Computed values

HSE06 gives RbRhTe2 (R-3m) a theoretical direct gap E_g,dir of 1.266 eV.

DSH gives tetragonal Cd2InKSe4 (I-42m) a theoretical direct gap E_g,dir of 2.002 eV.

r2SCAN0 gives triclinic Ga2SSeTe2Zn (P1) (+1.6% equibiaxial strain in (100)) a theoretical direct gap E_g,dir of 2.643 eV.

r²SCAN predicts that tetragonal LiSbTe2 (P4mm) has a theoretical direct gap E_g,dir of 0.171 eV.

HISS+SOC predicts that rhombohedral B2Ga3Sb5 (R3m) (remark: doubtful: the gap is so narrow that the bands may be crossed or inverted) has a theoretical direct gap E_g,dir of 0.030 eV.

HSE06 predicts that trigonal AsLiSn (P3m1) (fixed LiSnP cell) has a theoretical direct gap E_g,dir of 2.246 eV.

HSE06 gives monoclinic Br5K2P (C2) a theoretical direct gap E_g,dir of 2.931 eV.

r2SCAN-L predicts that tetragonal CaGa2N4Si (I-42m) (at 6 GPa) has a theoretical direct gap E_g,dir of 2.382 eV.

HSE06 gives tetragonal CsKSe (P4_2/mmc) a theoretical direct gap E_g,dir of 2.615 eV and a harmonic average of the effective mass of holes over crystal directions of 1.882 m_0.

HSE06 gives LiTlS (P3m1) (+3.38% shear strain between [0001] and [1-100]) a theoretical direct gap E_g,dir of 2.595 eV.

r²SCAN predicts that trigonal ClCs3I2 (P-3m1) has a theoretical direct gap E_g,dir of 4.470 eV.

As measured, CsBr (Pm-3m) has a band gap of 7.3 eV. WC gives rock-salt CsBr (Fm-3m) a theoretical direct gap E_g,dir of 4.244 eV.

Experimentally, unstrained Si (Cmcm) has a smallest direct gap of 1.51 eV (single crystal, optical absorption). HSE06 predicts that open-framework Si (Si24) (Cmcm) ((010) biaxial strain, ε_∥ = +1%, ε_⊥ = 0) has a theoretical direct gap E_g,dir of 1.108 eV, a strain energy of 2.654 meV per atom and a mean in-plane stress (negative in compression) of 1.928 GPa.

evGW@r2SCAN predicts that TlHfS2Cl (P21/m) (+3% uniaxial strain along [010], other dimensions held) has a theoretical direct gap E_g,dir of 3.128 eV.

In experiments on unstrained CdS (P63mc), the band gap is 2.4 eV (bulk). RS-DDH gives wurtzite CdS (P63mc) (-2% uniaxial strain along [11-20]) a theoretical direct gap E_g,dir of 2.222 eV.

SCAN+rVV10 predicts that triclinic STe (P1) has a theoretical direct gap E_g,dir of 1.227 eV.

As measured, SnTe (Fm-3m) has a band gap of 0.18 eV. r2SCAN+rVV10 predicts that orthorhombic SnTe (Pnma) has a theoretical direct gap E_g,dir of 0.763 eV.

HISS predicts that delafossite CuO2Y (R-3m) (uniaxial strain ε = +2% along [11-20]) has a theoretical direct gap E_g,dir of 4.582 eV.

rVV10 predicts that anhydrite II (CaO4S) (uniaxial strain ε = -0.8% along [100]) has a theoretical direct gap E_g,dir of 6.491 eV.

HSE06 predicts that Ga2Al2As3Bi (Fmm2) has a theoretical direct gap E_g,dir of 1.071 eV.

optB86b-vdW predicts that In2Al2SeTe3 (P3m1) has a theoretical direct gap E_g,dir of 0.358 eV.

HSE06 predicts that MgCu2GeTe3Se (Cm) has a theoretical direct gap E_g,dir of 1.015 eV and a harmonic average of the effective mass of holes over crystal directions of 0.278 m_0.

r2SCAN+D4 predicts that rhombohedral S2Sb2Te (R-3m) (-0.75% equibiaxial strain in (0001)) has a theoretical direct gap E_g,dir of 1.018 eV.

revPBE0+SOC predicts that FrKBr2 (R-3m) (on the lattice of FrKCl2) has a theoretical direct gap E_g,dir of 6.068 eV.

DD-r2SCANH predicts that AlSnTe3 (P-31m) has a theoretical direct gap E_g,dir of 1.436 eV.

optB88-vdW+U gives orthorhombic Mg2S5SeZn4 (Pmm2) a theoretical direct gap E_g,dir of 0.410 eV.

r2SCAN+D3(BJ)-ATM gives hexagonal CaO6SiTe (P-6c2) a theoretical direct gap E_g,dir of 4.524 eV.

GLLB-SC predicts that trigonal S5SeSn2Zr (P3m1) (-1.6% equibiaxial strain in (0001)) has a theoretical direct gap E_g,dir of 1.815 eV.

Experimentally, AsB (F-43m) has a smallest direct gap of 4.12 eV (298 K, ellipsometry). DSH gives w-AsB a theoretical direct gap E_g,dir of 3.042 eV.

DD-r2SCANH+SOC predicts that orthorhombic BiCuRb2 (Cmcm) has a theoretical direct gap E_g,dir of 1.655 eV.

r²SCAN predicts that orthorhombic S2Sc2Te (Immm) (+4.5% equibiaxial strain in (100)) has a theoretical direct gap E_g,dir of 1.460 eV.

r²SCAN predicts that rhombohedral Cd4SSe2Te (R3m) ((10-10) biaxial strain, ε_∥ = +2%, ε_⊥ = 0) has a theoretical direct gap E_g,dir of 0.274 eV.